Simulation summary

[PET-OMAD-S (machine-learned potential)] antifluorite Na2O: mean atomic volume = 14.2 A^3/atom [experiment: volume 14.25 Å³/atom (diffraction)]
[GGA-PBEsol] YPt2 [Fd-3m]: D_calc = 14.53 g/cm³, mean distance to the closest neighbouring atom = 2.840 Å, lattice constant a = 7.594 Å, average distance from the Y site to its 16 nearest neighbors = 3.183 Å [experiment: a = 7.59 Å (C15)]